{"formula": "SbB2NAs2", "sg": "Imm2", "case": "at 3 GPa", "xc": "r2SCAN+D3(BJ)", "lattice parameter a [Å]": 2.813, "unit cell dimension b [Å]": 3.285, "lattice parameter c [Å]": 18.92, "ρ [g/cm³]": 5.835, "⟨dNN⟩ [Å]": 1.937, "distance from boron to the closest atom in its first coordination shell [Å]": 1.604}
{"formula": "tin monosulfide", "sg": "P-6m2, #187", "observed": "SnS (Pnma): shear modulus = 14.5 GPa (ultrasonic pulse echo), Young's modulus = 39.6 GPa (ultrasonic pulse echo)", "xc": "GGA-PBEsol", "density of states N(E) averaged over approximately EF ± 0.2 eV [states/eV per atom]": 0.270, "Fermi velocity averaged over the Fermi surface [10⁵ m/s]": 7.048, "Hill-averaged shear modulus GH [GPa]": 15.43, "VRH-averaged elastic modulus E [GPa]": 42.17, "second-order elastic constant C11 [GPa]": 53.18, "second-order elastic constant C12 [GPa]": 38.57}
{"formula": "Ga2SeTe2", "sg": "R-3m, #166", "xc": "rVV10", "ρ [g/cm³]": 5.968, "⟨dNN⟩ [Å]": 2.796, "lattice parameter a [Å]": 4.078, "lattice parameter c [Å]": 27.45, "average nearest-neighbor distance at the 6-coordinate Ga site [Å]": 2.841}
{"formula": "cesium tetrafluoroantimonate(III)", "sg": "C2, #5", "xc": "GGA-PBEsol", "formation energy [eV atom⁻¹]": -2.55}
{"formula": "In2AlP2As", "sg": "Cm, #8", "xc": "TPSSh", "calculated minimum direct band gap [eV]": 1.601}
{"formula": "HfCo2Sn", "sg": "P42/mmc, #131", "case": "magnetic moments reversed on every other (100) plane", "xc": "GGA-PBEsol", "density of states N(E) averaged over approximately EF ± 0.4 eV [states/eV per atom]": 0.893, "highest spin magnetic moment among all atomic sites [Bohr magnetons]": 0.000, "ΔE vs. the FM-initialized calculation [meV per Co atom]": -1.10}
{"formula": "Ba10N4SeS3", "sg": "P1, #1", "xc": "GGA-PBEsol", "remark": "doubtful", "average ε∞": 6.660, "zero-frequency electronic refractive index (directional average)": 2.581}
{"formula": "Ga5P3As2", "sg": "C2", "xc": "r²SCAN", "remark": "doubtful", "conduction-band effective mass [m0]": 0.19}
{"formula": "Mg2Cu2Si3", "sg": "C2/m, #12", "xc": "GGA-PBEsol", "average volume per atom [Å3/atom]": 15.0}
{"formula": "neptunium monophosphide", "sg": "P63/mmc, #194", "xc": "HSE", "remark": "doubtful: it relaxed to a cell whose proportions differ from the given one's by over 8%", "total magnetic moment per atom [Bohr magnetons per atom]": 2.00}
{"formula": "Sr2Au2TiSe5", "sg": "C2/m", "xc": "r²SCAN", "average volume per atom [Å3/atom]": 24.0}
{"formula": "CoNi4Au3", "sg": "Cmmm", "xc": "LDA", "density of states N(E) averaged over approximately EF ± 0.2 eV [states/eV per atom]": 1.422, "spin polarization near EF [%]": -75.55, "highest spin magnetic moment among all atomic sites [Bohr magnetons]": 1.805}
{"formula": "Th3P4-type La3Te4", "case": "-2% strain applied along the [110] axis", "observed": "unstrained La3Te4 (I-43d): volume = 31.79 Å³/atom (diffraction)", "xc": "r²SCAN", "average volume per atom [Å3/atom]": 32.5}
{"formula": "Fe3Pt5CoNi", "sg": "Pm, #6", "xc": "GGA-PBEsol", "lattice parameter a [Å]": 5.993, "unit cell dimension b [Å]": 3.671, "lattice parameter c [Å]": 6.008, "ρ [g/cm³]": 15.84, "⟨dNN⟩ [Å]": 2.624, "cell angle beta (conventional cell) [deg]": 90.05}
{"formula": "CBrN", "sg": "P4/nmm, #129", "xc": "PBEsol+D3(BJ)", "average volume per atom [Å3/atom]": 21.2}
{"formula": "1T-titanium diselenide", "sg": "P-3m1, #164", "case": "-0.75% strain applied along the [1-100] axis", "xc": "LDA", "density of states N(E) averaged over approximately EF ± 0.2 eV [states/eV per atom]": 0.337, "Fermi velocity averaged over the Fermi surface [10⁵ m/s]": 3.700}